Simulation summary

Within SevenNet-0 (machine-learned potential), CsNdTi2O6 (P4/mmm) is found to have a volume of 13 Å³/atom.

Hf2Pd (I4/mmm) was studied in DFT (PBEsol), where its volume equals 19 Å³/atom. As measured, Hf2Pd (I4/mmm) has a volume of 19.48 Å³/atom (diffraction).

Within DFT (PBE), CdMnSe2 (R3m) is found to have a volume of 28 Å³/atom.

Within PET-OMAD-S (machine-learned potential), SnPbGeSi (Pmm2) (under biaxial strain of -1.5% in the (001) plane) is found to have a volume of 29 Å³/atom.

AuAlO2 (P3m1) was studied in MACE-MPA-0 (machine-learned potential), where its volume equals 14 Å³/atom.

Within DFT (PBEsol), SrCaO2 (P-6m2) (+1% uniaxial strain along [1-100]) is found to have a volume of 15 Å³/atom.

NaSrTa2O6 (Cmmm) (under biaxial strain of -1% in the (001) plane) was studied in PET-OMAD-S (machine-learned potential), where its volume equals 12 Å³/atom.

Within DFT (PBE), Ni6SnGeSi (P-6) is found to have a volume of 13 Å³/atom.

Within DFT-LDA, ordered Al0.5Ga0.5As (P-3m1) is found to have a volume of 22 Å³/atom.

Within PET-MAD-S 1.6 (machine-learned potential), Y2Sc2BN5 (I4/mmm) is found to have a volume of 12 Å³/atom.

ordered Sn0.25Si0.25Ge0.5 (I-42d) (under biaxial strain of -3% in the (001) plane) was studied in PET-MAD-S 1.6 (machine-learned potential), where its volume equals 24 Å³/atom.

Within DFT (PBEsol), In2Si2O7 (C2/m) (under biaxial strain of +2% in the (001) plane) is found to have a volume of 12 Å³/atom. In experiments on unstrained In2Si2O7 (C2/m), the volume is 11.89 Å³/atom (300 K, diffraction).

Within DFT (PBEsol), NbW2CN2 (Cm) is found to have a volume of 10 Å³/atom.

Within DFT (PBE), Ni2GeSi (Pmn21) (-2% uniaxial strain along [100]) is found to have a volume of 13 Å³/atom.

Within DFT (PBE), LiCl (Pm-3m) is found to have a volume of 18 Å³/atom. As measured, LiCl (Fm-3m) has a volume of 17.00 Å³/atom (diffraction).

GdYbAl2O6 (P-3m1) (P = 2.5 GPa) was studied in MACE-MPA-0+D3(BJ) (machine-learned potential), where its volume equals 12 Å³/atom.

Within DFT-LDA, CoSb6S2 (P-62m) is found to have a volume of 22 Å³/atom.

Within DFT (PBEsol), Pb2HfSnO6 (Pmm2) is found to have a volume of 14 Å³/atom.

Within DFT (PBEsol), InBPAs (P3m1) (under biaxial strain of -1.6% in the (10-10) plane) is found to have a volume of 19 Å³/atom.

Within r2SCAN meta-GGA, rhombohedral BiAlO3 (under biaxial strain of -0.75% in the (0001) plane) is found to have a volume of 11 Å³/atom.

Within DFT (PBE), hcp Lu (-1.5% [0001] uniaxial strain) is found to have a volume of 29 Å³/atom. Experimentally, unstrained Lu (P63/mmc) has a volume of 29.69 Å³/atom (diffraction).

Within DFT-LDA, PbCl2 (P63mc) (remark: doubtful: it relaxed to a cell whose proportions differ from the given one's by over 8%) is found to have a volume of 27 Å³/atom. In experiments on PbCl2 (Pnma), the volume is 25.91 Å³/atom (diffraction).

Within r2SCAN meta-GGA, HfWN2 (P-6m2) (under biaxial strain of +1.2% in the (0001) plane) is found to have a volume of 11 Å³/atom.

K2NiF4-type Sr2ZrO4 (under biaxial strain of +0.8% in the (001) plane) was studied in RPBE, where its volume equals 16 Å³/atom.